{"formula": "CaZn2Sb2", "sg": "No. 164", "case": "P = 0.5 GPa", "xc": "r2SCAN meta-GGA", "lattice constant a [Å]": 4.432, "lattice constant c [Å]": 7.439, "density [g/cm³]": 5.439, "mean distance to the nearest neighbour [Å]": 2.786, "shortest distance from Sb to its first shell of neighbours [Å]": 2.683, "longest distance from Sb to its first shell of neighbours [Å]": 2.786, "experiment": "CaZn2Sb2 (trigonal CaAl2Si2 type, P-3m1) at ambient pressure: a = 4.434, c = 7.449 Å (173 K, single crystal x-ray diffraction)"}